DFT results

We ran GGA-PBEsol on tetragonal InBN2 (P-4m2) (-3% biaxial (001) strain at constant perpendicular cell length) and found that its mean distance to the closest neighbouring atom is 1.739 Å, its shortest In–neighbor distance in the first coordination shell is 2.085 Å and its maximum distance from In to its first-shell neighbors is 2.085 Å. We ran HSE03 on anatase titanium(IV) oxide ((001) in-plane biaxial strain of +2%) and found that its calculated minimum direct band gap is 3.608 eV. In the lab, unstrained TiO2 (anatase, I41/amd) shows a smallest direct gap of 3.5 eV. We ran GGA-PBEsol on rhombohedral PdCdF6 (R-3) and found that its Voigt–Reuss–Hill shear modulus is 16.65 GPa, its E_Hill is 42.12 GPa, its elastic tensor component C11 is 45.48 GPa, its elastic tensor component C12 is 9.94 GPa and its elastic tensor component C13 is 28.35 GPa. We ran PET-MAD-S 1.6 (machine-learned potential) on alpha-calcium metal (pressurized to 1 GPa) and found that its average volume per atom is 41 Å³ per atom. Measurements on Ca (Fm-3m) at ambient pressure find a volume of 43.34 Å³/atom (diffraction). We ran PBE+D4 on zinc-blende AlAs (F-43m) and found that its conduction-band effective mass is 0.32 m_0. Measurements on AlAs (F-43m) find an electron mass of 0.35 m_e (zincblende, X minimum). When B2 ruthenium monosilicide is calculated with r²SCAN, the λe-ph is 0.157 and the conduction-electron mean free path at 300 K is 41.81 nm. When Ba2CuO2Cl (R-3m) is calculated with GGA-PBEsol, the a-axis length is 4.232 Å, the lattice parameter c is 28.12 Å, the crystal density is 4.633 g/cc, the mean distance to the closest neighbouring atom is 2.290 Å, the shortest Cl–neighbor distance in the first coordination shell is 3.287 Å and the maximum distance from Cl to its first-shell neighbors is 3.287 Å. Measurements on it find a = 4.264, c = 28.57 Å (diffraction). When rhombohedral GaInN2 (R3m) is calculated with PBEsol on HSE06 bands+SOC, the direction-averaged μe at 300 K is 2587 cm²/Vs, the μn (⊥ c, T = 300 K) is 2494 cm²/Vs, the μe along c at 300 K is 2772 cm²/Vs, the Tr(μh)/3 at T = 300 K is 85.38 cm²/Vs, the 300 K ab-plane hole mobility μh is 110.9 cm²/Vs and the hole mobility along the c axis at 300 K is 34.25 cm²/Vs. We ran PET-OMAD-S (machine-learned potential) on cubic K4Br3Cl (Pm-3m) and found that its transverse sound velocity vt of the polycrystalline aggregate is 1.778 km s⁻¹ and its Debye temperature ΘD from the average sound velocity is 181.9 K. We ran GGA-PBEsol on layered lithium cobalt dioxide (R-3m) ((0001) in-plane biaxial strain of -1.2%) (remark: doubtful) and found that its calculated electronic band gap is 1.0 eV. When WTiC (Cmmm) is calculated with PET-MAD-S 1.6 (machine-learned potential), the lowest Γ-point phonon frequency excluding acoustic modes (imaginary reported as negative) is -59.33 cm-1. When MgZnSe2 (R-3m) is calculated with GGA-PBEsol, the average volume per atom is 19 Å³ per atom. We ran PET-MAD-S 1.6+D3(BJ) (machine-learned potential) on zinc-blende CdTe (F-43m) (-0.5% biaxial strain in the (001) plane) and found that its average volume per atom is 34 Å³ per atom. As measured, unstrained CdTe (F-43m) has a volume of 34.01 Å³/atom (diffraction). We ran r²SCAN on hexagonal LuAuGe (P63mc) (pressurized to 12 GPa) and found that its density of electronic states g(E) within roughly 0.2 eV on either side of the Fermi level is 0.110 states/eV per atom, its polarization-averaged intraband plasma energy is 1.620 eV, its Drude plasma frequency for light polarized in the basal plane is 1.799 eV, its bare c-axis plasma frequency ωp,c is 1.184 eV, its bulk resistivity × MFP, directional mean is 93.27 10⁻¹⁶ Ω m² and its in-plane ρ0 × λ (⊥ c) is 80.95 10⁻¹⁶ Ω m². When 2H-germanium carbide ((0001) in-plane biaxial strain of +2%) is calculated with GW (G0W0@PBE), the calculated minimum direct band gap is 3.220 eV. When rhombohedral BeZnSeTe (R3m) (+2% strain applied along the [0001] axis) is calculated with GGA-PBEsol, the Voigt–Reuss–Hill shear modulus is 34.31 GPa, the E_Hill is 86.54 GPa, the elastic tensor component C11 is 113.3 GPa, the elastic tensor component C12 is 37.78 GPa and the elastic tensor component C13 is 29.48 GPa.